Calculated properties

| Compound | Space group | measured | Method | Result |
|---|---|---|---|---|
| InGa3TeSe3 | R3m | - | an independent-particle absorption spectrum (r²SCAN+rVV10, shifted to HSE06's gap) | Δn at 589 nm 0.059; real refractive index (589 nm) 3.06; calculated absorption onset relative to the band gap 0.30 eV |
| AgMoO2(AsO4) | Pnma | - | an independent-particle absorption spectrum (r²SCAN, shifted to HSE06's gap) | Δn at 589 nm 0.288; real refractive index (589 nm) 2.21; calculated absorption onset relative to the band gap 0.22 eV |
| CsMoAsO6 | Ima2 | - | an independent-particle absorption spectrum (r²SCAN, shifted to HSE06's gap) | Δn at 589 nm 0.116; real refractive index (589 nm) 2.29; calculated absorption onset relative to the band gap 0.03 eV |
| Sr3Ga2Se6 | C2/c | - | an independent-particle absorption spectrum (r²SCAN+rVV10, shifted to HSE06's gap) | Δn at 589 nm 0.089; real refractive index (589 nm) 2.51; calculated absorption onset relative to the band gap 0.06 eV |
| Ba4LaSbTe4 | I4/mmm | - | an independent-particle absorption spectrum (r²SCAN+rVV10, shifted to HSE06's gap) | Δn at 589 nm 0.021; real refractive index (589 nm) 2.96; calculated absorption onset relative to the band gap 0.01 eV |
| Li3NbS4 | I-42m | - | an independent-particle absorption spectrum (r²SCAN, shifted to HSE06's gap) | Δn at 589 nm 0.005; real refractive index (589 nm) 2.36; calculated absorption onset relative to the band gap 0.19 eV |
| beta-Si3N4 | - | refractive index = 2.05 (β, at 589 nm, least principal value, depends strongly on additives or impurities) | an independent-particle absorption spectrum (r²SCAN+rVV10, shifted to HSE06's gap) | Δn at 589 nm 0.013; real refractive index (589 nm) 1.98; calculated absorption onset relative to the band gap 0.78 eV |
| AgI2 | R-3m | - | an independent-particle absorption spectrum (r²SCAN+rVV10, shifted to HSE06's gap) | Δn at 589 nm 0.952; real refractive index (589 nm) 2.38; calculated absorption onset relative to the band gap 1.50 eV |
| CdAs2O6 | P-31m | - | an independent-particle absorption spectrum (r²SCAN, shifted to HSE06's gap) | Δn at 589 nm 0.053; real refractive index (589 nm) 1.93; calculated absorption onset relative to the band gap 0.49 eV |
| Cs3Nb(O2)4 | I-42m | - | an independent-particle absorption spectrum (r²SCAN, shifted to HSE06's gap) | Δn at 589 nm 0.066; real refractive index (589 nm) 1.75; calculated absorption onset relative to the band gap 0.19 eV |
| NaBaCuO3 | Cmcm | - | an independent-particle absorption spectrum (r²SCAN+rVV10, shifted to HSE06's gap) | Δn at 589 nm 0.970; real refractive index (589 nm) 2.26; calculated absorption onset relative to the band gap 0.06 eV |
| Ca2ZnN2 | I4/mmm | - | an independent-particle absorption spectrum (r²SCAN+rVV10, shifted to HSE06's gap) | Δn at 589 nm 0.699; real refractive index (589 nm) 2.61; calculated absorption onset relative to the band gap 0.98 eV |
| CsAgSnF6 | P312 | - | an independent-particle absorption spectrum (r²SCAN, shifted to HSE06's gap) | Δn at 589 nm 0.009; real refractive index (589 nm) 1.43; calculated absorption onset relative to the band gap 1.13 eV |
| CuGa2Se3I | Cm | - | an independent-particle absorption spectrum (r²SCAN+rVV10, shifted to HSE06's gap) | Δn at 589 nm 0.158; real refractive index (589 nm) 2.97; calculated absorption onset relative to the band gap 0.34 eV |
| CdTc2O8 | P-3m1 | - | an independent-particle absorption spectrum (r²SCAN, shifted to HSE06's gap) | Δn at 589 nm 0.012; real refractive index (589 nm) 2.01; calculated absorption onset relative to the band gap 0.04 eV |
| Cs3OBr | P63/mmc | - | an independent-particle absorption spectrum (r²SCAN+rVV10, shifted to HSE06's gap) | Δn at 589 nm 0.024; real refractive index (589 nm) 1.86; calculated absorption onset relative to the band gap 0.22 eV |
| Sr2Sb2O2Se3 | C2/m | - | an independent-particle absorption spectrum (r²SCAN+rVV10, shifted to HSE06's gap) | Δn at 589 nm 3.225; real refractive index (589 nm) 4.55; calculated absorption onset relative to the band gap 0.14 eV |
| fluorite CdF2 | Fm-3m | refractive index = 1.5726 (at 632.8 nm) | an independent-particle absorption spectrum (r²SCAN+rVV10, shifted to HSE06's gap) | Δn at 589 nm 0.000; real refractive index (589 nm) 1.60; calculated absorption onset relative to the band gap 0.78 eV |
| Zn4Al4Mo3O16 | P63mc | - | an independent-particle absorption spectrum (r²SCAN, shifted to HSE06's gap) | Δn at 589 nm 0.274; real refractive index (589 nm) 2.34 |
| CaInBr3 | Cmcm | - | an independent-particle absorption spectrum (r²SCAN+rVV10, shifted to HSE06's gap) | Δn at 589 nm 0.018; real refractive index (589 nm) 2.11; calculated absorption onset relative to the band gap 0.31 eV |
| Mg2ZnBN3 | Pmmm | - | an independent-particle absorption spectrum (r²SCAN+rVV10, shifted to HSE06's gap) | Δn at 589 nm 0.262; real refractive index (589 nm) 2.06; calculated absorption onset relative to the band gap 1.40 eV |
| YSeF | P63/mmc | - | an independent-particle absorption spectrum (r²SCAN, shifted to HSE06's gap) | Δn at 589 nm 0.129; real refractive index (589 nm) 2.34; calculated absorption onset relative to the band gap 0.88 eV |
| BaInGeH | P3m1 | - | an independent-particle absorption spectrum (r²SCAN+rVV10, shifted to HSE06's gap) | Δn at 589 nm 0.822; real refractive index (589 nm) 4.43; calculated absorption onset relative to the band gap 0.03 eV |
| Ba2OTe | P4/nmm | - | an independent-particle absorption spectrum (r²SCAN+rVV10, shifted to HSE06's gap) | Δn at 589 nm 0.090; real refractive index (589 nm) 2.34; calculated absorption onset relative to the band gap 0.23 eV |